When dimolybdenum trioxide (space group Ia3̄) is calculated with r2SCAN+U, the formation energy from the elements is -1.8 eV per atom.

When NiZn₂ (space group Cmcm) is calculated with r²SCAN, the formation energy from the elements is -0.2 eV per atom.

We ran r2SCAN+U on ReO3-type tungstic oxide and found that its formation energy from the elements is -2.2 eV per atom. As measured, WO3 (Pm-3m) has a formation enthalpy of -843 kJ/mol (ReO3 type).

We ran HSE06 on B₂₁N₅O₂₄ (space group P312) and found that its formation energy from the elements is -2.2 eV per atom.

We ran r2SCAN+rVV10 on Ge₄MgSe₂ (space group R3̄m) and found that its formation energy from the elements is -0.5 eV per atom.

When KMoO₆V (space group Cm) is calculated with r2SCAN+rVV10, the formation energy from the elements is -2.3 eV per atom.

When Al₅CuMo₂ (space group P4̄m2) is calculated with revTPSS, the formation energy from the elements is -0.3 eV per atom.

When TaNbN2 (space group P-6m2) is calculated with r²SCAN, the formation energy from the elements is -1.3 eV per atom.

We ran r²SCAN on chalcopyrite BeP₂Sn and found that its formation energy from the elements is -0.3 eV per atom.

When O₆TaV₂ (space group P4₁) is calculated with r2SCAN+U, the formation energy from the elements is -2.8 eV per atom.

We ran r2SCAN+rVV10 on As₄Cu₆S₉ (space group P2₁) and found that its formation energy from the elements is -0.3 eV per atom. Experiment gives As4Cu6S9 (P1) a formation enthalpy of -0.2371 eV/atom (298 K, EMF with Cu+ solid electrolyte).

We ran r2SCAN+rVV10 on InPRb (space group C2/m) and found that its formation energy from the elements is -0.5 eV per atom.